First-principles data

PBE run on Ga3CrHf2 in Pbcm finished: net magnetic moment μ = 0.00 μB per atom
WC run on iron (Fe) in Im-3m, +1.6% (001) biaxial strain, out-of-plane dimension fixed finished: net magnetic moment μ = 2.06 μB per atom; vs experiment: unstrained Fe (bcc, Im-3m): saturation moment per atom = 2.2 μB
PBEsol run on SrRuO3 in I4/mcm, at 5 GPa finished: net magnetic moment μ = 0.31 μB per atom; vs experiment: SrRuO3 (orthorhombic distorted perovskite (GdFeO3 type), Pnma) at ambient pressure: saturation moment per atom = 0.28 μB (high-field magnetization)
PBE run on Co3Mn3AsSbP in P-6, at p = 5 GPa finished: net magnetic moment μ = 1.05 μB per atom
PBE run on FeCoPtNi in Pmmm, +2% biaxial strain in the (001) plane, other dimensions held finished: net magnetic moment μ = 1.44 μB per atom; vs experiment: unstrained Fe0.25Co0.25Ni0.25Pt0.25 (alloy, Fm-3m): saturation moment per atom = 1.464 μB (magnetization isotherm at 50 K)
RPBE run on TiCo2Al in P4/mmm, -1.5% uniaxial strain along [001] finished: net magnetic moment μ = 0.24 μB per atom; vs experiment: unstrained TiCo2Al (Fm-3m): saturation moment per atom = 0.185 μB
SCAN run on PtFe7 in Cmmm finished: net magnetic moment μ = 2.41 μB per atom
LDA run on MnCuSb in I-4m2, under uniaxial strain of +2% in the [110] direction finished: net magnetic moment μ = 0.00 μB per atom
PBE run on CoRh in P4/mmm finished: net magnetic moment μ = 1.13 μB per atom
BLYP run on PtCoW6 in P4/mmm finished: net magnetic moment μ = 0.09 μB per atom
PBE+U run on GdRhGa in Pnma finished: net magnetic moment μ = 2.40 μB per atom
rSCAN run on manganese(II) selenide (MnSe) in P6_3/mmc, +1.5% (10-10) biaxial strain, out-of-plane dimension fixed finished: net magnetic moment μ = 0.00 μB per atom
r2SCAN run on CoC2N2S2, two-dimensional structure finished: net magnetic moment μ = 0.43 μB per atom
rev-vdW-DF2 run on VMnFe4 in P-6m2 (remark: doubtful) finished: net magnetic moment μ = 1.05 μB per atom
r2SCAN run on AgTi3 in Pm-3m finished: net magnetic moment μ = 0.00 μB per atom
PBEsol run on Pt3FeTi2 in R-3m (remark: doubtful) finished: net magnetic moment μ = 0.25 μB per atom